DFT results

Formula & Space group & System & Functional & Remark & Work function [eV] & measured \\
\hline
Au1 Ca3 & Pnma & (100) surface plane, 7.8 Å thick & DFT-r2SCAN & - & 2.52 & - \\
Mg2AgZn & Fm-3m & (110) surface, 14.1 Å film & PBE+D3(BJ) & - & 3.98 & - \\
gamma-MoC & - & (11$\bar{2}$0) surface plane, 5.8 Å thick & DFT (LDA) & - & 4.68 & MoC (phase not stated): work function = 3.8 eV \\
Mg3 Sn1 & - & (0001) slab, approx. thickness 13 Å, In instead of the outermost Mg & DFT-PBEsol & - & 4.02 & - \\
ordered Hf$_{0.5}$Zr$_{0.5}$Si & Pmc2$_{1}$ & (010) surface plane, 15.9 Å thick & DFT-PBE & - & 3.86 & - \\
N1 Zr1 & P6$_{3}$/mmc & (10$\bar{1}$0) surface plane, 8.2 Å thick & revPBE & - & 3.29 & N1 Zr1 (Fm-3m): work function = 3.9 eV \\
Nb1 S2 Se2 W1 & - & neutral v$_{\mathrm{W}}$ in a sheet, calculated in a cell of 36 atoms & DFT-PBEsol & doubtful & 5.77 & - \\
Ni1 Pt1 Ru2 & Cm & (010) surface plane, 4.0 Å thick & DFT-PBEsol & - & 4.83 & - \\
Ge1 Mo1 Si3 W1 & Amm2 & (010) surface plane, 4.6 Å thick & AM05 & - & 4.28 & - \\
Pb1 Sr1 & Cmcm & (010) surface plane, 18.3 Å thick & DFT-PBEsol & - & 2.35 & - \\
Cd1 Pb3 Rh2 & Fmm2 & (110) surface plane, 7.5 Å thick & DFT-PBE & - & 3.99 & - \\
NdRh2Si2 & I4/mmm & (100) surface, 6.1 Å film & DFT-PBEsol & - & 4.11 & - \\
HfSeTe & - & sheet & DFT-PBEsol & - & 4.82 & - \\
fluorite-type NiSi$_{2}$ & - & (111) surface plane, 9.3 Å thick & DFT-PBEsol & - & 4.55 & NiSi2 (Fm-3m): work function = 5.03 eV \\
ordered Zr$_{1.5}$Ti$_{0.5}$N & Amm2 & (010) surface plane, 15.4 Å thick & DFT-PBE & - & 3.35 & - \\
Th1 Tl3 & - & (111) slab, ca. 11 Å thick & r²SCAN+SOC & - & 3.74 & - \\
Ge1 Ni1 Pd1 Si1 & P2$_{1}$ & (001) surface plane, 16.7 Å thick & DFT-PBEsol & - & 4.60 & - \\
ordered Ta$_{0.25}$Nb$_{0.75}$Ru & Cmmm & (010) surface plane, 11.9 Å thick & DFT-r2SCAN & - & 4.43 & - \\
hcp Co & - & (0001) surface plane, 13.9 Å thick & DFT-PBEsol & - & 5.12 & work function = 5.1 eV (hcp, (0001) face, 300 K, photoemission) \\
Cu3 Sn1 & - & (0001) slab, approx. thickness 8 Å, Ir instead of the outermost Sn & WC & - & 5.03 & - \\
Ge1 Si1 W1 & I4mm & (110) surface plane, 4.6 Å thick & DFT-PBE & - & 4.50 & - \\
Co1 Fe2 Ni1 & P4/mmm & (110) surface plane, 3.4 Å thick & DFT (LDA) & - & 5.12 & - \\
MnFeP2Te6 & - & sheet & DFT-PBE & - & 4.47 & - \\
Mo2CoNi & Pmmm & (110) surface, 8.6 Å film & DFT-PBEsol & - & 5.02 & - \\